{"formula": "trigonal TiP₂O₆F₂", "sg": "#164", "xc": "r2SCAN+D3(BJ)", "unit cell dimension a [Å]": 5.235, "crystal density [g/cm^3]": 2.957, "mean NN distance [Å]": 1.550}
{"formula": "trigonal Ru₂IrO₆", "sg": "#164", "case": "-1.6% biaxial strain in the (0001) plane", "xc": "r2SCAN meta-GGA", "unit cell dimension a [Å]": 3.390, "c [Å]": 8.443, "crystal density [g/cm^3]": 9.690, "mean NN distance [Å]": 2.081, "shortest center-to-vertex distance in the Ru coordination polyhedron [Å]": 2.079, "maximum first-shell Ru–neighbour separation r_max [Å]": 2.129}
{"formula": "orthorhombic Rb₂NaFeBr₆", "sg": "#71", "case": "spins parallel", "xc": "DFT (PBEsol)", "unit cell dimension a [Å]": 7.582, "unit-cell parameter b [Å]": 7.582, "c [Å]": 10.72, "crystal density [g/cm^3]": 3.929, "mean NN distance [Å]": 2.808}
{"formula": "α-niobium dioxide", "case": "-0.5% biaxial strain in the (001) plane", "xc": "HSE06 hybrid DFT", "unit cell dimension a [Å]": 13.64, "c [Å]": 5.965, "crystal density [g/cm^3]": 5.979, "mean NN distance [Å]": 1.942, "shortest center-to-vertex distance in the Nb coordination polyhedron [Å]": 1.908, "maximum first-shell Nb–neighbour separation r_max [Å]": 2.166, "measured": "unstrained NbO2 (I41/a): a = 13.7, c = 5.99 Å (powder neutron diffraction), density = 5.9 g/cm³ (X-ray)"}
{"formula": "SrCaMg2Zn2Ge4", "sg": "C222", "xc": "r2SCAN meta-GGA", "unit cell dimension a [Å]": 6.162, "unit-cell parameter b [Å]": 11.11, "c [Å]": 6.162, "crystal density [g/cm^3]": 4.705, "mean NN distance [Å]": 2.739, "shortest center-to-vertex distance in the Ca coordination polyhedron [Å]": 3.331}
{"formula": "Co3Ni", "sg": "P-6m2", "case": "at 16 GPa", "xc": "DFT (PBEsol)", "unit cell dimension a [Å]": 2.405, "c [Å]": 7.791, "crystal density [g/cm^3]": 10.02, "mean NN distance [Å]": 2.388, "shortest center-to-vertex distance in the Co coordination polyhedron [Å]": 2.383, "maximum first-shell Co–neighbour separation r_max [Å]": 2.405}
{"formula": "C8H6N2O2Te4", "sg": "P-1", "case": "+2% biaxial strain in the (010) plane", "xc": "r2SCAN+D3(BJ)", "unit cell dimension a [Å]": 4.271, "unit-cell parameter b [Å]": 6.768, "c [Å]": 11.92, "crystal density [g/cm^3]": 3.388, "mean NN distance [Å]": 1.363, "shortest center-to-vertex distance in the H coordination polyhedron [Å]": 1.086}
{"formula": "tetragonal Y₂CoNi₄Si₃", "sg": "#115", "xc": "DFT (PBEsol)", "unit cell dimension a [Å]": 3.894, "c [Å]": 9.474, "crystal density [g/cm^3]": 6.424, "mean NN distance [Å]": 2.428, "shortest center-to-vertex distance in the Si coordination polyhedron [Å]": 2.284, "maximum first-shell Si–neighbour separation r_max [Å]": 2.303}
{"formula": "trigonal HfZr₂Se₆", "sg": "#162", "case": "P-31m order with 67% unlike pairs", "xc": "HSE06+D3", "unit cell dimension a [Å]": 6.514, "c [Å]": 6.320, "crystal density [g/cm^3]": 5.968, "mean NN distance [Å]": 2.666}
{"formula": "V7Rh", "sg": "Im-3m", "xc": "r2SCAN meta-GGA", "unit cell dimension a [Å]": 5.952, "crystal density [g/cm^3]": 7.238, "mean NN distance [Å]": 2.577}
{"formula": "Mg3IrO6", "sg": "R-3", "case": "-2% biaxial strain in the (0001) plane", "xc": "r2SCAN meta-GGA", "unit cell dimension a [Å]": 8.406, "c [Å]": 10.35, "crystal density [g/cm^3]": 5.681, "mean NN distance [Å]": 1.945, "shortest center-to-vertex distance in the Mg coordination polyhedron [Å]": 1.982, "maximum first-shell Mg–neighbour separation r_max [Å]": 2.193}
{"formula": "monoclinic Au₃Ni₄In₂", "sg": "#12", "case": "+1% biaxial strain in the (001) plane", "xc": "r2SCAN meta-GGA", "unit cell dimension a [Å]": 8.106, "unit-cell parameter b [Å]": 4.144, "c [Å]": 8.124, "crystal density [g/cm^3]": 13.02, "mean NN distance [Å]": 2.638, "shortest center-to-vertex distance in the In coordination polyhedron [Å]": 2.615}
{"formula": "orthorhombic chlorosilane", "sg": "#36", "case": "at 1 GPa", "xc": "HSE06+D3", "unit cell dimension a [Å]": 6.823, "unit-cell parameter b [Å]": 5.385, "c [Å]": 8.132, "crystal density [g/cm^3]": 1.480, "mean NN distance [Å]": 1.591, "mean distance d_avg of the 3 nearest atoms from the Si site [Å]": 1.471}
{"formula": "rhombohedral Pb₂STe", "sg": "#160", "case": "+1% biaxial strain in the (0001) plane", "xc": "r2SCAN meta-GGA", "unit cell dimension a [Å]": 4.467, "c [Å]": 85.58, "crystal density [g/cm^3]": 7.736, "mean NN distance [Å]": 3.098, "shortest center-to-vertex distance in the Te coordination polyhedron [Å]": 3.237, "maximum first-shell Te–neighbour separation r_max [Å]": 3.246}
{"formula": "C16H11ClO", "sg": "P1", "case": "+1.5% uniaxial strain along [010]", "xc": "r2SCAN+D3(BJ)", "unit cell dimension a [Å]": 3.815, "unit-cell parameter b [Å]": 6.527, "c [Å]": 12.02, "crystal density [g/cm^3]": 1.468, "mean NN distance [Å]": 1.168, "shortest center-to-vertex distance in the O coordination polyhedron [Å]": 1.226, "measured": "C16H11ClO (P1): a = 3.865, b = 6.523, c = 12.17 Å (single crystal, 100 K, single-crystal X-ray diffraction, on the paper's own axes)"}
{"formula": "monoclinic TaNbVWTe₈", "sg": "#8", "xc": "r2SCAN+rVV10", "unit cell dimension a [Å]": 28.67, "unit-cell parameter b [Å]": 3.651, "c [Å]": 6.304, "crystal density [g/cm^3]": 7.890, "mean NN distance [Å]": 2.741, "interaxial angle β in the conventional cell [degrees]": 102.6}